MACE-MPA-0 (machine-learned potential) gives orthorhombic BaAg₂ [Cmmm, no. 65] a Voigt–Reuss–Hill shear modulus of 14.88 GPa, an E_Hill of 38.18 GPa, a maximum zone-centre vibrational frequency of the computational cell of 120.2 1/cm, a VRH Poisson's ratio of 0.283, a polycrystalline longitudinal elastic wave velocity vl of 2.787 km/s and a speed of sound (shear waves, polycrystal) of 1.533 km/s. HSE06 gives monoclinic Pd₃Fe₇ [C2/m, no. 12] (spins alternating (010) planes) a magnetic moment of 0.0 μB/atom. r2SCAN predicts that Y4Ni4Ga [C2/m] has a volumetric mass density of 6.349 g/cc, a mean nearest-neighbour distance of 2.633 Å, a lattice parameter a of 9.911 Å, a length of lattice vector b of 4.055 Å, a unit-cell parameter c of 9.065 Å and a cell angle beta (conventional cell) of 108.6 deg. PBEsol gives Fe8Rh3Pd2Ni3 [Amm2] an electronic density of states near the Fermi level (within about 0.4 eV) of 1.042 states/eV per atom, a spin polarisation of the electronic states near the Fermi level of -15.23 % and a maximum local spin moment of 2.793 μB. mBEEF predicts that orthorhombic Hf₃TiPt₆ [Amm2, no. 38] (-0.5% biaxial strain in the (001) plane) has an electronic density of states near the Fermi level (within about 0.2 eV) of 0.483 states/eV per atom. r2SCAN gives rhombohedral Sr₂NI [R-3m, no. 166] a bulk modulus B0 of 46 GPa. MACE-MPA-0 (machine-learned potential) predicts that tetragonal CoPd₄Al₅ [P4/mmm, no. 123] has a single-crystal elastic constant C44 of 83.47 GPa, a VRH Poisson's ratio of 0.352, a polycrystalline longitudinal elastic wave velocity vl of 5.548 km/s, a speed of sound (shear waves, polycrystal) of 2.648 km/s and an elastic-constant Debye temperature TD of 369.8 K. r2SCAN predicts that Au6In2Bi [C2/m] has a mean distance d_avg of the 10 nearest atoms from the Bi site of 3.019 Å. WC predicts that orthorhombic In₂Al₂NAs₃ [Pmm2, no. 25] (remark: doubtful: it includes the strain energy of another functional's geometry) has a ΔHf of -0.4 eV atom⁻¹. MGGAC gives monoclinic K₂Li₂HfS₄ [C2/m, no. 12] (on the lattice of K2Li2HfSe4) (remark: doubtful) a hole effective mass mh* harmonically averaged over directions of 0.932 m0. PBEsol predicts that tetragonal ScRuC₂ [P4/nmm, no. 129] has a bulk modulus B0 of 209 GPa. PBEsol predicts that tetragonal YSn₃ [P4/mmm, no. 123] (on the lattice of NpSn3) has an electronic density of states near the Fermi level (within about 0.4 eV) of 0.477 states/eV per atom and a maximum zone-centre vibrational frequency of the computational cell of 169.5 1/cm. GLLB-SC gives tetragonal FeGa₃ [P4₂/mnm, no. 136] (+4.5% shear strain between [100] and [001]) a hole effective mass mh* harmonically averaged over directions of 0.717 m0. HSE06+D3 gives monoclinic C₆H₂Cl₂O₄ [P2₁/c, no. 14] (+1% biaxial strain in the (001) plane) a mean atomic volume of 13 A^3/atom. As measured, unstrained C6H2Cl2O4 (P21/c) has a volume of 12.31 Å³/atom (100 K, diffraction). r2SCAN+D3(BJ) gives hexagonal HgP₂ [P6₃/mmc, no. 194] a mean atomic volume of 22 A^3/atom. r2SCAN gives tetragonal Pb₂ZrO₄ [I4/mmm, no. 139] an average electron effective mass of 0.41 m0.